Calculated properties

In the lab, In0.5Ga0.5N (alloy, wurtzite, P63mc) shows a band gap of 1.75 eV (film, 295 K, optical absorption). InGaN2 (space group P3m1) was studied in GW (G₀W₀@PBE), where its calculated E$_g$ (direct) equals 0.981 eV.
A nanosheet of MoSSe (in-plane ε$_{xx}$ = ε$_{yy}$ = -2%) was studied in PBEsol, where its calculated E$_g$ (direct) equals 1.611 eV.